{"compound": "Zr4Te3Se5", "space_group": "Pm, monoclinic", "method": "DFT-HSE06", "computed min. direct gap [eV]": 0.712}
{"compound": "UAs2", "space_group": "P4/nmm, tetragonal", "method": "DFT-HSE06", "computed electronic band gap [eV]": 0.00, "observed": "band gap = 0 eV (a metal, no gap)"}
{"compound": "elpasolite ScNaCs2Cl6", "system": "-1% isotropic strain within the (001) plane", "method": "DFT-HSE06", "computed min. direct gap [eV]": 5.550, "E_strain [meV/atom]": 0.786, "mean in-plane stress (negative in compression) [GPa]": -0.445}
{"compound": "Ag3RhCo6", "space_group": "P3m1", "system": "on the lattice of Ir3RhCo6", "method": "DFT-PBEsol", "mean distance to the closest neighbouring atom [Å]": 2.465, "average distance from the Ag site to its 12 nearest neighbors [Å]": 2.632}
{"compound": "C8H4N2", "space_group": "P2_1/c, monoclinic", "system": "1.5 GPa", "method": "evGW@r2SCAN", "computed electronic band gap [eV]": 6.04}
{"compound": "GdMg2", "space_group": "Fd-3m, cubic", "method": "SevenNet-0 (machine-learned potential)", "formation energy from the elements [eV/atom]": -0.10}
{"compound": "MgCuF6", "space_group": "C2/m", "method": "DFT-PBEsol", "average distance from the Mg site to its 10 nearest neighbors [Å]": 2.422}
{"compound": "NiIr2", "space_group": "P-3m1, trigonal", "system": "+0.75% isotropic strain within the (11-20) plane", "method": "DFT-HSE06", "atomic volume [Å³ per atom]": 13.1}
{"compound": "Cu3Sr2O5", "space_group": "Cmmm, orthorhombic", "system": "+1% isotropic strain within the (010) plane", "method": "DFT-r2SCAN", "longest center-to-vertex distance in the Sr coordination polyhedron [Å]": 2.643, "out-of-plane strain normal to (010) [%]": -0.700}
{"compound": "Ga4Zr4TiHf", "space_group": "P4/m, tetragonal", "method": "PET-OMat-S (machine-learned potential)", "atomic volume [Å³ per atom]": 19.5}
{"compound": "ZnAg3YLa", "space_group": "Cm, monoclinic", "system": "-1% isotropic strain within the (100) plane", "method": "DFT-r2SCAN", "atomic volume [Å³ per atom]": 22.3}
{"compound": "SnInAlMgO6", "space_group": "R3, rhombohedral", "method": "r2SCAN+rVV10", "atomic volume [Å³ per atom]": 10.8}